According to r²SCAN, RbAuF6 (rubidium gold fluoride) [R-3m, No. 166] has a total (electronic + ionic) dielectric constant of 4.4.
According to PBEsol, InGa3NP2As [Pmm2, No. 25] ((001) biaxial strain, ε = +1.5%) has a lowest ω_opt(Γ) (< 0 if imaginary) of 74.43 cm-1.
At the HISS level, Sc3C2 (scandium carbide) [R-3m, No. 166] shows a lowest ω_opt(Γ) (< 0 if imaginary) of 133.4 cm-1.
According to r²SCAN, the Hf-Au-Cu compound HfAuCu4 [F-43m, No. 216] (remark: without LO-TO splitting) has an ω_max(Γ) of 339 cm-1.
According to rSCAN, GaAl2P2As [P3m1, No. 156] (+2% strain along the [11-20] axis, no transverse cell relaxation) has a calculated VBM–CBM gap of 1.68 eV.
At the r²SCAN level, Ga3AlP3N [Pmm2, No. 25] (remark: without LO-TO splitting) shows an ω_max(Γ) of 534 cm-1.
At the PBEsol level, ordered W0.5Mo0.5Pt [Pmmm, No. 47] shows a V/N of 15.0 Å³ per atom.
At the rMS-RPBEl level, the Ti-Ni-Al compound TiNiAl4 [Amm2, No. 38] shows a formation enthalpy of -0.37 eV atom⁻¹.
At the DD-r²SCANH level, TlCdInCl6 (thallium cadmium indium chloride) [P312, No. 149] (constrained to the TlHgInCl6 lattice) shows a calculated E_g^dir of 6.229 eV.
At the PET-MAD-S 1.6 (machine-learned potential) level, La2InCd [P4/mmm] shows a formation enthalpy of -0.50 eV atom⁻¹.
According to HSE06+BSE, Ca2MoO5 (calcium molybdenum oxide) [C2, No. 5] has an E_b (lowest direct exciton) of 1.692 eV, a lowest bright exciton energy of 3.311 eV and a refractive index at 589 nm including excitonic effects of 2.027.
According to PBEsol, CdZn3S3Te [Cm, No. 8] (remark: doubtful: the gap is so narrow that the bands may be inverted) has a m_e* of 0.12 m₀.
At the PBEsol level, ZnS [P63mc] (remark: without LO-TO splitting) shows an ω_max(Γ) of 339 cm-1. Experimentally, ZnS (F-43m) has a highest zone-centre phonon of 276.9 cm⁻¹ (inelastic neutron scattering at room temperature).
According to ωB97X, CsAgTe (cesium silver telluride) [P-6m2, No. 187] has a calculated E_g^dir of 5.421 eV.
According to r²SCAN+D3(BJ)-ATM, AlPTe3Se [P1] has a V/N of 31.1 Å³ per atom.
At the BEEF-vdW level, the Y-Pt-Li compound YPt2Li [I4/mmm, No. 139] (remark: without LO-TO splitting) shows an ω_max(Γ) of 363 cm-1.
According to PET-OMAD-S (machine-learned potential), MoNi5 [Cmmm] has a V/N of 11.1 Å³ per atom.
At the r²SCAN level, Ti2NSb [R3m, No. 160] shows a density of 6.638 g/cm3, an average nearest-neighbor distance ⟨d_NN⟩ of 2.308 Å, a cell length a of 3.239 Å, a lattice parameter c of 19.13 Å and a mean bond length between the Sb site and its 6 nearest neighbours of 2.859 Å.
According to PBEsol+D3, BN [F-43m] (+3.6% uniaxial strain along [001]) has a lowest ω_opt(Γ) (< 0 if imaginary) of 1040 cm-1.
At the PET-MAD-S 1.6 (machine-learned potential) level, Ga3AlN3As [Pm, No. 6] (remark: without LO-TO splitting) shows an ω_max(Γ) of 650 cm-1.
According to r²SCAN+D4, MgZnTe2 [P-4m2] (-2.25% biaxial strain in the (001) plane, other dimensions held) has a strain energy E_s of 9.717 meV per atom and a mean in-plane normal stress in the tension-positive convention of -2.364 GPa.
According to MACE-MPA-0 (machine-learned potential), La2MnCoSi6 [Amm2] has a bulk modulus B_0 of 112 GPa.
According to PBEsol, the Co-Ni-Ru compound Co3NiRu4 [Im-3m, No. 229] (constrained to the Co3NiMn4 lattice) has a DOS near E_F (about ±0.2 eV) of 1.577 states/eV per atom, a spin polarization ratio near the Fermi energy of -52.50 % and a largest single-site spin moment (m_max) of 1.182 Bohr magnetons.
According to AM05, the Pt-Ag compound Pt2Ag3 [R-3m, No. 166] has a calculated VBM–CBM gap of 0.00 eV.
According to PBEsol, In5P2AsSb2 [I-4m2, No. 119] has a lowest ω_opt(Γ) (< 0 if imaginary) of 31.09 cm-1.
At the HSE06 level, Mg2LaCdP3 (magnesium lanthanum cadmium phosphide) [P6_3/mmc, No. 194] shows a formation enthalpy of -0.92 eV atom⁻¹.
According to r²SCAN, Al5P3Bi2 [R3m] (on the lattice of Al5P3Sb2) has an average nearest-neighbor distance ⟨d_NN⟩ of 2.436 Å and a mean bond length between the Bi site and its 4 nearest neighbours of 2.627 Å.
At the PBEsol level, Be2RuH6 [Fm-3m] shows a formation enthalpy of 0.03 eV atom⁻¹.
At the r²SCAN level, Al3B2As5 [R3m, No. 160] shows a density of 4.131 g/cm3, an average nearest-neighbor distance ⟨d_NN⟩ of 2.242 Å, a cell length a of 3.766 Å, a lattice parameter c of 46.86 Å and a mean bond length between the Al site and its 4 nearest neighbours of 2.391 Å.
At the HSE06 level, the Co-Pt-Ni compound CoPt2Ni2 [I4mm, No. 107] (remark: doubtful) shows a V/N of 13.4 Å³ per atom.
At the PBEsol level, the Zr-Cu-Pd-Al compound ZrCuPdAl [F-43m, No. 216] shows a lowest ω_opt(Γ) (< 0 if imaginary) of 106.7 cm-1, an EPC constant λ of 0.566 and an electron MFP at 300 K of 4.153 nm.
At the DD-PBE0 level, wurtzite aluminum arsenide (uniaxial strain ∥ [0001]: -3.6%) shows a calculated VBM–CBM gap of 1.87 eV. Experiment gives unstrained AlAs (F-43m) a band gap of 2.16 eV.